Simulation summary

As measured, TiAu (Pm-3m) at ambient pressure has a volume of 17.23 Å³/atom (diffraction). With GGA-PBEsol, we obtain for B19 TiAu martensite (at 5 gigapascals) a volume of 15.7 Å³/atom.